Computed values

Compound; Space group; Functional; Result; lab value
ScTi2N2(103); Immm; r2SCAN; surface energy σ 1.60 J m⁻²; -
KTi6Sb8; P6/mmm; r2SCAN+rVV10; "weighted surface energy of the Wulff shape 0.47 J m⁻²; percentage area of the main crystallographic form in the equilibrium habit 65 %; flatness of the Wulff polyhedron 3.97; elongation of the equilibrium crystal habit 1; sphericity of the Wulff shape 0.68; 5 nm particle formation energy -0.366 eV per atom"; -
YCo4Al; Cccm; r2SCAN; "maximum atomic magnetic moment μ_max 1.89 μB; saturation magnetisation μ_0M_s 0.84 T; unsigned degree of spin polarisation at EF 29 %; lowest energy among non-FM spin configurations, referenced to FM 77.8 meV per magnetic atom"; "YCo4Al (alloy, P6/mmm): ordered moment = 1.5 μB (for Co, 2 K, powder neutron diffraction); YCo4Al (alloy, P6/mmm): saturation moment per atom = 0.7 μB (4 K, magnetisation to 9 T)"
K2ZnS2; Ibam; r2SCAN; "hole self-trapping energy 0.28 eV; STH level depth 1.04 eV"; -
HgCd35Te28Se8; P-4m2; r2SCAN+rVV10; net magnetic moment μ 0.00 Bohr magnetons per atom; -
CsCdAs; P4/nmm; r2SCAN+rVV10, harmonic; "lowest Γ-point optical phonon frequency (r2SCAN, negative if imaginary) 55 cm⁻¹; r2SCAN maximum zone-center phonon frequency without the nonanalytic correction 171 cm⁻¹; DFT (r2SCAN) frequency of the lowest-lying period-doubling lattice mode (imaginary taken as negative) 20 cm⁻¹; wavenumber of the largest imaginary mode at the r²SCAN level (written as negative, 0 if absent) 0 cm⁻¹; maximum phonon frequency (r2SCAN) 183 cm⁻¹; average phonon frequency ⟨ω⟩ calculated with r2SCAN 94 cm⁻¹"; -
Ni3Pt2; R-3m; r2SCAN; "shear modulus μ 90 GPa; modulus of elasticity 238 GPa"; -
Sr4H2O3; R-3m; r2SCAN; net magnetic moment μ 0.00 Bohr magnetons per atom; -